Ru2IrNi (P3m1)
functional: PBE
volume: 13.4 Å³/atom

alpha-titanium (P6₃/mmc, #194), -1.6% biaxial strain in the (0001) plane
functional: r2SCAN
volume: 17.0 Å³/atom
observed: unstrained Ti (P63/mmc): volume 17.64 Å³/atom (diffraction)

stishovite (silicon dioxide), -1% uniaxial strain along [110]
functional: PBEsol+D3(BJ)
volume: 7.7 Å³/atom
observed: unstrained SiO2 (P42/mnm): volume 7.77 Å³/atom (diffraction)

famatinite (Cu₃SbS₄)
functional: PBE
volume: 20.0 Å³/atom
observed: volume 19.55 Å³/atom (diffraction)

CoRuAl₂ (P4/mmm, #123), 1 + 1 superlattice
functional: PBEsol
volume: 12.3 Å³/atom

palladium(II) sulfide (PdS) (P4₂/mmc, #131)
functional: SCAN
volume: 18.6 Å³/atom
observed: PdS (P42/m): volume 17.08 Å³/atom (diffraction)

monoclinic ZrO2 (P21/c)
functional: PBE
volume: 11.9 Å³/atom
observed: volume 11.73 Å³/atom (298 K, diffraction)

SnSi₃ (P3m1, #156), +2% biaxial strain in the (0001) plane
functional: GFN1-xTB (tight binding)
volume: 24.8 Å³/atom

TaNbB₂ (P6̄m2, #187)
functional: PET-MAD-S 1.6 (machine-learned potential)
volume: 14.7 Å³/atom

BeZn3Se4 (P-43m)
functional: PBEsol
volume: 20.8 Å³/atom

Sr2CaN2 (I4/mmm)
functional: PET-OMAD-S (machine-learned potential)
volume: 21.6 Å³/atom

NaPb (P4/mmm, #123)
functional: PET-OMAD-S (machine-learned potential)
volume: 27.4 Å³/atom
observed: NaPb (I41/acd): volume 31.04 Å³/atom (diffraction)

hcp zinc (P6₃/mmc, #194), at 12 GPa
functional: PBE
volume: 13.4 Å³/atom
observed: Zn (P63/mmc) at ambient pressure: volume 15.21 Å³/atom (diffraction)

AlB₂N₂P (P3m1, #156), +1.5% biaxial strain in the (0001) plane
functional: PET-OMat-S (machine-learned potential)
volume: 9.9 Å³/atom

fcc aluminum, at 6 GPa
functional: PBE
volume: 15.4 Å³/atom
observed: Al (Fm-3m) at ambient pressure: volume 16.60 Å³/atom (diffraction)

CuAu-ordered InGaP₂
functional: GFN1-xTB (tight binding)
volume: 24.1 Å³/atom

TiRe (Pm-3m)
functional: PET-OMAD-S (machine-learned potential)
volume: 14.7 Å³/atom
observed: volume 14.95 Å³/atom (diffraction)

NbSiC₂ (P3m1, #156)
functional: r2SCAN
volume: 12.3 Å³/atom

AlBNAs (R3m, #160), -2% biaxial strain in the (0001) plane
functional: PET-OMat-S (machine-learned potential)
volume: 12.3 Å³/atom

cubic aluminum arsenide
functional: r2SCAN
volume: 22.9 Å³/atom
observed: volume 22.67 Å³/atom (diffraction)

ε-dititanium nitride (P4₂/mnm, #136)
functional: LDA
volume: 11.8 Å³/atom
observed: volume 12.37 Å³/atom (diffraction)

Ga2PBi (I-42d)
functional: PBEsol
volume: 25.1 Å³/atom

Y4Bi3As (Pm-3m)
functional: PBEsol
volume: 28.8 Å³/atom

PtTe (P6₃/mmc, #194)
functional: r2SCAN
volume: 21.9 Å³/atom
observed: volume 19.93 Å³/atom (diffraction)

L10 AuCu (P4/mmm, #123), at 6 GPa
functional: PBE
volume: 14.4 Å³/atom
observed: AuCu (P4/mmm) at ambient pressure: volume 14.39 Å³/atom (diffraction)

delafossite LaCuO2 (R-3m)
functional: PBE
volume: 18.5 Å³/atom
observed: volume 18.10 Å³/atom (diffraction)

ScAlN₂ (P3m1, #156), -1.5% biaxial strain in the (0001) plane
functional: LAK
volume: 12.4 Å³/atom

KF (Fm-3m)
functional: rSCAN
volume: 18.5 Å³/atom
observed: volume 19.11 Å³/atom (diffraction)

W (Im-3m), -3% biaxial strain in the (001) plane
functional: r2SCAN
volume: 15.3 Å³/atom
observed: unstrained W (Im-3m): volume 15.85 Å³/atom (diffraction)

MgPd₃ (I4/mmm, #139)
functional: r2SCAN
volume: 15.2 Å³/atom

InAlN₂ (R3̄m, #166), +2% biaxial strain in the (0001) plane
functional: PBE
volume: 11.2 Å³/atom

hexagonal diamond tin (P6₃/mmc, #194)
functional: revTPSS
volume: 35.2 Å³/atom
observed: Sn (I41/amd): volume 27.05 Å³/atom (diffraction)